Simulation summary

DFT-HSE06 gives a two-dimensional structure of Sn$_{2}$ZrS$_{6}$ a theoretical minimum direct band gap of 2.319 eV. DFT-HSE06 gives Li3VS3Te (R3m) a theoretical minimum direct band gap of 2.856 eV and an orientationally averaged effective hole mass (harmonic average) of 1.562 m_0. MS0 predicts that LiNbOsSn (F$\bar{4}$3m, no. 216) has a theoretical minimum direct band gap of 1.527 eV. DFT-PBEsol predicts that Cu2O (Pn-3m) (+4.5% shear strain between [110] and [001]) has a theoretical minimum direct band gap of 0.526 eV. As measured, unstrained Cu2O (Pn-3m) has a band gap of 2.17 eV (yellow series). DFT-HSE06 gives Mg2CdS2Te (Cmc21) a theoretical minimum direct band gap of 3.151 eV. DFT-r2SCAN gives Bi$_{2}$InS$_{4}$Cl (C2/m, no. 12) a theoretical minimum direct band gap of 2.130 eV. DFT-HSE06 gives ScAl$_{6}$GaAs$_{8}$ (P3m1, no. 156) a theoretical minimum direct band gap of 1.992 eV and an orientationally averaged effective hole mass (harmonic average) of 0.323 m_0. r²SCAN+D3(BJ) gives GeH$_{3}$Cl (chlorogermane) (Cmc2$_{1}$, no. 36) (under biaxial strain of +2% in the (001) plane) a theoretical minimum direct band gap of 5.346 eV. r²SCAN+D4 predicts that GaSCl (Amm2) (-0.75% biaxial strain in the (001) plane) has a theoretical minimum direct band gap of 3.189 eV. GW (G0W0 from HSE06) gives BaPb$_{2}$Te$_{3}$ (P$\bar{3}$m1, no. 164) (under biaxial strain of +1% in the (0001) plane) a theoretical minimum direct band gap of 1.942 eV and a median of the energy distribution of optical transitions of 3.582 eV. GW (G0W0 from PBEsol) predicts that Ba$_{2}$Si$_{3}$O$_{8}$ (dibarium trisilicate) (P2$_{1}$, no. 4) (under biaxial strain of -0.75% in the (001) plane) has a theoretical minimum direct band gap of 6.744 eV. DFT-HSE06 predicts that Cd2TaN3 (C2/m) (+2.4% uniaxial strain along [100]) has a theoretical minimum direct band gap of 2.233 eV, an E$_{strained}$ − E$_{unstrained}$ of 4.694 meV atom⁻¹ and a uniaxial stress (+ tensile, − compressive) of 4.894 GPa. DFT-HSE06 predicts that ScYO$_{3}$ (R$\bar{3}$, no. 148) has a theoretical minimum direct band gap of 6.168 eV. TPSSh predicts that MgAg$_{2}$SnSe$_{4}$ (I$\bar{4}$2m, no. 121) (under biaxial strain of +1.5% in the (110) plane) has a theoretical minimum direct band gap of 0.819 eV. DFT (LDA) gives N (C2/c) (at 6 GPa) a theoretical minimum direct band gap of 6.540 eV. Experimentally, N2 (Pa-3) has an optical gap of 8.5 eV (film, 6 K, VUV absorption). DFT-HSE06 gives Li2InAsI6 (R-3) a theoretical minimum direct band gap of 2.139 eV and an orientationally averaged effective hole mass (harmonic average) of 0.327 m_0. PBEsol+D3 gives MgHg$_{2}$Zn$_{3}$Te$_{6}$ (Pmm2, no. 25) (pressurized to 2 GPa) a theoretical minimum direct band gap of 0.860 eV. DFT-r2SCAN gives Ruddlesden-Popper barium orthostannate a theoretical minimum direct band gap of 3.763 eV. DFT-PBEsol predicts that LiLuS$_{2}$ (R$\bar{3}$m, no. 166) ((0001) biaxial strain, ε$_{∥}$ = -4.5%, ε$_{⊥}$ = 0) has a theoretical minimum direct band gap of 2.584 eV. DFT-HSE06 predicts that InScZnO$_{4}$ (R3m, no. 160) (under biaxial strain of +2% in the (0001) plane) has a theoretical minimum direct band gap of 3.308 eV. HLE16 predicts that delafossite silver aluminate (R$\bar{3}$m, no. 166) (+0.75% [11$\bar{2}$0] uniaxial strain) has a theoretical minimum direct band gap of 3.223 eV. PBE0 predicts that Bi$_{2}$Se$_{2}$Te (R3m, no. 160) has a theoretical minimum direct band gap of 1.332 eV. In the lab, Bi2Se2Te (alloy, R-3m) shows a band gap of 0.25 eV (ARPES at 10-80 K). HSE06+D3 gives C$_{16}$H$_{4}$F$_{6}$As$_{2}$S$_{2}$ (P$\bar{1}$, no. 2) a theoretical minimum direct band gap of 2.154 eV. DFT-HSE06 gives CsSe$_{3}$ (P$\bar{1}$, no. 2) a theoretical minimum direct band gap of 1.607 eV.